Zr3W3Al2C4 [P3m1] | PET-OMat-S (machine-learned potential) | volume: 13.9 Å³ per atom
TlO4F [F-43m] | DFT-PBE | volume: 16.8 Å³ per atom
Ta2WCN2 [Amm2] | DFT-PBE | volume: 11.5 Å³ per atom
Cd2Hg2Se3Te [Pm] | MACE-MPA-0 (machine-learned potential) | volume: 32.2 Å³ per atom
Au [Fm-3m] | DFT-PBE | volume: 18.2 Å³ per atom [measured: volume = 16.88 Å³/atom (293 K, diffraction)]
YPtSn2 [P4/mmm] | MACE-MPA-0 (machine-learned potential) | volume: 22.3 Å³ per atom
AgCuSnSe3 [Cm], uniaxial strain ∥ [100]: -1.5% | PBE+D3 | volume: 25.3 Å³ per atom
Cu2InGaSe4 [I-4], uniaxial strain ∥ [001]: +1.5% | vdW-DF | volume: 26.4 Å³ per atom
beta-HgS [F-43m] | Stillinger-Weber (force field) | volume: 25.1 Å³ per atom [measured: volume = 25.05 Å³/atom (diffraction)]
Cs4SnTeS3 [Cm], ordering with Cm symmetry, 50% of pairs unlike | MACE-MPA-0 (machine-learned potential) | volume: 46.6 Å³ per atom
AgIn [R-3m] | DFT-r2SCAN | volume: 20.7 Å³ per atom
Ag5In3Bi4 [Pmm2] | DFT-PBE (remark: doubtful: it relaxed to a cell whose proportions differ from the given one's by over 8%) | volume: 25.4 Å³ per atom